We ran r²SCAN+rVV10 on Cd5SeS4 in R3m and found that its total magnetic moment per atom is 0.0 Bohr magnetons per atom.

We ran HSE06 hybrid DFT on Ba2IrNbO6 in Fm-3m and found that its theoretical smallest valence-to-conduction band separation at the same k-point is 2.96 eV and its theoretical band gap with SOC is 2.75 eV.

When RbLa2InO5 in Pnma is calculated with r2SCAN meta-GGA, the shear modulus G is 42 GPa and the Young's modulus of elasticity is 112 GPa.

When the (0001) surface of AlSn2NbO6 in R3 is calculated with r2SCAN meta-GGA, the γ_surf is 0.0 J/m^2.

We ran HSE06 hybrid DFT on Sc2HfO5 in Cmcm and found that its enthalpy of formation is -3.7 eV/atom.

We ran r2SCAN meta-GGA on a neutral N vacancy in AlNbN2 in P63/mmc and found that its change in net magnetic moment per vacancy is 1 μ_B.

When Sr3Ni6As2P4 in Immm is calculated with r2SCAN meta-GGA, the V/N is 17 Å³/atom.

When Mg4Zn4P12ON24 in Cm is calculated with derived from HSE06, and from the study of self-trapping (r²SCAN+rVV10, with the carrier's self-interaction removed), with any spin-orbit correction, the theoretical conduction band minimum relative to the small hole polaron level, with any spin-orbit correction to Eg is 2.18 eV.

We ran r²SCAN+U on CuTaO3 in R-3c and found that its enthalpy of formation is -2.4 eV/atom.

When LaCoGe2 in Cmcm is calculated with r2SCAN meta-GGA, the largest atomic magnetic moment is 1.05 μ_B, the magnetisation μ0M is 0.00 T, the abs((N_↑ − N_↓)/(N_↑ + N_↓)) at EF is 0.00 % and the energy of the lowest non-ferromagnetic order relative to the ferromagnetic state is -33 meV per magnetic atom.

When W3Si4As2 in I4/mmm is calculated with r²SCAN+rVV10, the enthalpy of formation is -0.1 eV/atom.

When Cl_i in pyrochlore yttrium digermanate in Fd-3m is calculated with r²SCAN, against HSE06's band edges, the donor level below the CBM is 2.59 eV, the acceptor ionization energy is 2.60 eV and the depth of the defect's deepest level from the nearer band edge is 2.59 eV.

When a (001)-oriented Mg2Ti18Al4C15 surface in C2/m (slab: large) is calculated with RPBE, the DFT-RPBE adsorption energy E_ads of H is -0.50 eV, the DFT-RPBE adsorption energy E_ads of N is -1.03 eV and the DFT-RPBE ΔΔE_ads(H − N) is 0.53 eV.

We ran HSE06 hybrid DFT on lanthanum lutetium oxide in Ibca and found that its theoretical smallest valence-to-conduction band separation at the same k-point is 5.03 eV, its theoretical band gap with SOC is 5.00 eV, its mass density is 7.48 g cm⁻³ and its formation energy ΔEcp relative to the most competing phases is 50 meV atom⁻¹. In experiments on LaLuO3 (Pnma), the optical gap is 5.6 eV (at an unstated temperature, on a single crystal).

When KSr2Mg2O2F5 in I4/mmm is calculated with HSE06 hybrid DFT, the theoretical smallest valence-to-conduction band separation at the same k-point is 5.91 eV.

We ran r2SCAN meta-GGA on Sr4Zn3Si20 in Pm-3n and found that its mean formation energy of a set of vacancies is 1.64 eV.

We ran r²SCAN+rVV10 on RbIn(CO3)(OH)2 in Cmcm and found that its total magnetic moment per atom is 0.0 Bohr magnetons per atom.

We ran r2SCAN meta-GGA on BaSc6Te8 in P2/m and found that its bulk modulus B0 is 44 GPa.

When a (102)-oriented MoNiB surface in Pnma (non-spin-polarized) is calculated with r2SCAN meta-GGA, the γ_surf is 3.4 J/m^2.

We ran r2SCAN meta-GGA on KTaN2 in Pna21 and found that its enthalpy of formation is -1.1 eV/atom.

We ran HSEsol on Al5AsP4 in Cmc21 and found that its enthalpy of formation is -0.7 eV/atom.

When the (001) surface of BaBi2O4 in C2/m is calculated with r²SCAN+U, the IP is 5.1 eV.

We ran r²SCAN+U on LiBaCuF6 in P312 and found that its V/N is 14 Å³/atom.

When Ba4HfBi4 in P-43n is calculated with r²SCAN+rVV10, the theoretical electronic band gap is 1.2 eV.

When a (010)-oriented Ba3SrGe2 surface in Pmc21 is calculated with RPBE, the DFT-RPBE adsorption energy E_ads of N is -0.01 eV.

We ran r2SCAN meta-GGA on Nb2OsB2 in P4/mnc and found that its bulk modulus B0 is 300 GPa.

When a (100)-oriented NaCl-type erbium monoantimonide surface is calculated with r2SCAN meta-GGA, the γ_surf is 0.6 J/m^2.

When BaHfAs2 in R-3m is calculated with r2SCAN meta-GGA, the bulk modulus B0 is 69 GPa.

When the (041) surface of ZrGeSi in Cmcm is calculated with r2SCAN meta-GGA, the γ_surf is 1.4 J/m^2.

When PbZn2(PO4)2 in P21/c is calculated with r2SCAN meta-GGA, the enthalpy of formation is -2.1 eV/atom.

When TiNbO3(PO4) in P1 is calculated with r2SCAN meta-GGA, the V/N is 11 Å³/atom.

When chalcopyrite zinc tin diarsenide is calculated with the study of doping limits (r²SCAN+rVV10, against HSE06's band edges), the p-type Fermi-level pinning energy above the valence-band maximum is -0.28 eV and the depth of the n-type pinning level below the bottom of the conduction band is -0.28 eV.